compound  space group  case  functional  remark  result  observed
La$_5$NS$_4$(100)  I4/mmm, tetragonal  8.1 Å thick  r²SCAN+SOC  doubtful  density of electronic states g(E) within roughly 0.2 eV on either side of the Fermi level 0.478 states/eV per atom  -
Nb6VPt  I4/mmm  (100) surface, 4.6 Å film  HSE06  doubtful  density of electronic states g(E) within roughly 0.2 eV on either side of the Fermi level 0.967 states/eV per atom  -
PtB (platinum boride)  R$\bar{3}$m, rhombohedral  -  vdW-DF3-opt2  doubtful  density of electronic states g(E) within roughly 0.4 eV on either side of the Fermi level 0.237 states/eV per atom  -
CrNi$_7$ intermetallic  Fm$\bar{3}$m, cubic  palladium incorporated on the nickel sublattice (next to 12 Ni), 1-in-28 replacement  r2SCAN  -  lattice parameter a 7.050 Å; ⟨d⟩ from the doped site to its 12 NNs 2.539 Å; per-atom volume change ΔV/V$_0$ 1.495 %  -
Sc$_3$Ni$_3$Li$_2$ZnAl$_3$  Imm2, orthorhombic  -  PBEsol  -  B$_0$ 103 GPa  -
Bi2SeO6  Ccce  (110) surface, 5.3 Å film  SCAN+rVV10  -  CBM depth below vacuum 3.29 eV  -
Mo$_3$S$_2$Se$_4$  -  arsenic incorporated on the sulfur sublattice (site 2 of 2) in a sheet, with 16.7% arsenic  r²SCAN+rVV10  doubtful  ionization potential (IP) 5.50 eV  -
SrMgSe2  R-3m  -  PBEsol+D3  -  volume per atom 24.6 Å³/atom  -
Mg$_8$O$_2$AsS$_5$  Cm, monoclinic  far configuration  PBEsol+D3  -  total spin moment m$_s$ of the cell 2 μB; max. atomic spin moment m$_s$ 0.595 μB  -
Ta2VMo3  P4/mmm  (101) surface, 9.0 Å film  HSEsol  -  E$_{vac}$ − E$_F$ 3.80 eV  -
Ga$_2$Te$_5$ (gallium telluride)  I4/m, tetragonal  -  N12-SX  -  calculated E$_g$ (direct) 1.669 eV  Ga2Te5 (I4/m): smallest direct gap = 1.36 eV (film, optical absorption corrected for scattering)
KIrF$_6$ (potassium iridium fluoride)  -  (11$\bar{2}$0)-oriented slab, roughly 8 angstroms thick, using the ordered phase's crystallographic axes, outermost fluorine atoms replaced by chlorine  PBEsol  -  mean NN distance 2.079 Å; vertical distance between the top and bottom atoms 7.586 Å; d$_{NN}$ between a substituted site and the rest of the film 2.230 Å  -